Computed values

crystal, space group, functional, remark, volume [Å³/atom], experimental value
CNNbTi, No. 160, r2SCAN meta-GGA, -, 10.4, -
N₃Sc₂Y, No. 71, MACE-MPA-0+D3(BJ) (machine-learned potential), -, 12.4, -
AlCoNi, No. 156, EAM (force field), -, 11.7, -
Cd₃S₄Zn, No. 215, Stillinger-Weber (force field), -, 23.5, -
CdHgTe2, P3m1, MACE-MPA-0 (machine-learned potential), -, 36.9, -
C₂NbTi, No. 123, MACE-MPA-0 (machine-learned potential), -, 10.8, -
CsGaTe₂, No. 15, DFT (PBE), -, 43.6, -
cubic perovskite BaO₃Zr, -, DFT (PBE), -, 15.1, volume 14.73 Å³/atom (diffraction)
SSe₂Te₂Zn₅, No. 160, DFT (PBE), -, 25.2, -
CuIr₂, No. 140, PET-MAD-S 1.6 (machine-learned potential), -, 13.6, -
C₃Nb₂Ta₂, No. 160, PET-OMAD-S (machine-learned potential), -, 12.2, -
HfO₈Zr₃, No. 111, DFT (PBE), -, 11.5, -
B3 AlP, -, DFT (PBEsol), -, 20.5, -
C40 Si₂W, -, DFT-LDA, -, 13.2, Si2W (I4/mmm): volume 13.48 Å³/atom (diffraction)
InSbSe₃, No. 160, MACE-MPA-0+D3(BJ) (machine-learned potential), -, 25.5, -
Pt2CoNi5, Immm, MACE-MPA-0 (machine-learned potential), -, 12.4, -
C₂GeSi, No. 187, rVV10, -, 15.7, -
LaTaO4, P2/c, BLYP, -, 14.6, LaTaO4 (Cmc21): volume 13.63 Å³/atom (diffraction)
EuGe2-type CaSi₂, No. 164, MACE-MPA-0 (machine-learned potential), -, 21.2, volume 22.25 Å³/atom (diffraction)
Ba₂O₆TiZr, No. 225, SevenNet-l3i5 (machine-learned potential), -, 14.2, -
Ca8P2SbAsI4, P-1, PET-OMat-S (machine-learned potential), -, 31.7, -
CdGe₂SnTe₂, No. 160, PBE+D3(BJ), -, 30.1, -
C₅Hf₄NZr₂, No. 6, PET-OMat-S (machine-learned potential), -, 12.6, -
BiK₃S₄, No. 36, PBE+D3, doubtful, 29.4, -
sudburyite (PdSb), P63/mmc, DFT (PBE), -, 21.7, volume 20.10 Å³/atom (diffraction)
spinel S₄Sc₂Zn, -, DFT (PBEsol), -, 20.1, -
clinoenstatite-type GeMgO₃, -, SevenNet-l3i5 (machine-learned potential), -, 11.3, "volume 10.88 Å³/atom (293 K, diffraction)"
Ga₃Ni₂, No. 164, PET-OMat-S (machine-learned potential), -, 14.1, volume 13.89 Å³/atom (diffraction)
L12 LaPb3, Pm-3m, DFT (PBE), -, 30.8, volume 29.52 Å³/atom (diffraction)
BaLiAgGeSe4, I-4, r2SCAN+D3(BJ)-ATM, -, 25.8, -
CoAg, R-3m, MACE-MPA-0 (machine-learned potential), -, 14.6, -
BiLi₂S₄Sc, No. 12, MACE-MPA-0 (machine-learned potential), -, 20.0, -